DFT results

Q: What does PBEsol give for Pt2NiCu9 [Cmmm] (+1.5% biaxial strain in the (001) plane)?
A: The volume per atom is 12.0 Å³ per atom.

Q: What does OFR2 give for InPd₂AgAu [R3m]?
A: The volume per atom is 16.9 Å³ per atom.

Task: estimate the PET-OMat-S (machine-learned potential) result for Cu₂SrSe₄ [I4₁/a] (+1.2% (001) biaxial strain).
Answer: volume per atom 26.0 Å³ per atom

Task: estimate the LDA result for Ca2PdH4 [I4/mmm].
Answer: volume per atom 11.4 Å³ per atom

Task: estimate the revTPSS result for NiMo [Pm-3m].
Answer: volume per atom 13.0 Å³ per atom

Measurements on unstrained Cu3Pd (Pm-3m) find a volume of 12.56 Å³/atom (diffraction).
Task: estimate the r2SCAN result for L12 Cu₃Pd (under uniaxial strain of -0.75% in the [110] direction).
Answer: volume per atom 12.4 Å³ per atom

Task: estimate the PBEsol result for CuLi₂PS₄ [Pc].
Answer: volume per atom 18.6 Å³ per atom

As measured, C17H15NO4 (P1) at ambient pressure has a volume of 10.02 Å³/atom (293 K, diffraction).
Task: estimate the BEEF-vdW result for C₁₇H₁₅NO₄ [P1] (P = 3 GPa) (remark: doubtful: the cell isn't fully relaxed).
Answer: volume per atom 8.8 Å³ per atom

In experiments on Li4TeO5 (P-1), the volume is 9.12 Å³/atom (diffraction).
Task: estimate the PBEsol result for Li₄TeO₅ [I4/m].
Answer: volume per atom 9.2 Å³ per atom

Task: estimate the MS-B86bl result for Pt₉GdMg₂ [R3̄m].
Answer: volume per atom 17.3 Å³ per atom

In experiments on CO2 (Pa-3), the volume is 14.82 Å³/atom (150 K, diffraction).
Q: What does r2SCAN+D3(BJ) give for carbon dioxide-III [Cmce]?
A: The volume per atom is 13.9 Å³ per atom.

Q: What does HSE06 give for Ti₅C₄O [R3̄m]?
A: The volume per atom is 9.9 Å³ per atom.

Q: What does PBEsol give for WZnCd₂O₆ [P2₁/c]?
A: The volume per atom is 11.5 Å³ per atom.

Q: What does r2SCAN give for Sc₄CSeS₂ [F222]?
A: The volume per atom is 17.4 Å³ per atom.

Task: estimate the r2SCAN+rVV10 result for BiSbAs₂ [R3m].
Answer: volume per atom 28.2 Å³ per atom

Task: estimate the r2SCAN result for SnAu₃ [Fm3̄m].
Answer: volume per atom 19.3 Å³ per atom

Task: estimate the PET-OMat-S (machine-learned potential) result for Cu₂NiCoLa₂Si₄ [P4mm] (+1.5% (110) biaxial strain).
Answer: volume per atom 16.8 Å³ per atom

Task: estimate the r2SCAN result for Mo₂Ta₂ZrC₅ [C2/m] (+1% (100) biaxial strain).
Answer: volume per atom 11.5 Å³ per atom

In experiments on C10H9N3 (P-1) at ambient pressure, the volume is 10.40 Å³/atom (200 K, diffraction).
Task: estimate the rVV10 result for C₁₀H₉N₃ [P1̄] (P = 1 GPa).
Answer: volume per atom 9.1 Å³ per atom

Q: What does PBEsol give for LiLaCaSSe₂ [Cmcm]?
A: The volume per atom is 23.8 Å³ per atom.

Q: What does PET-OMat-S (machine-learned potential) give for SnAuRhSc [I4̄m2]?
A: The volume per atom is 18.3 Å³ per atom.

Q: What does PBEsol give for Bi₄In₂CuPd [P3m1]?
A: The volume per atom is 26.0 Å³ per atom.

Q: What does HSE06+D3(BJ) give for C₂₂H₁₂Te₄ [P1̄] (remark: doubtful: the cell isn't fully relaxed)?
A: The volume per atom is 12.4 Å³ per atom.

Task: estimate the r2SCAN result for Al₂In₄SbAs₅ [P3m1].
Answer: volume per atom 27.6 Å³ per atom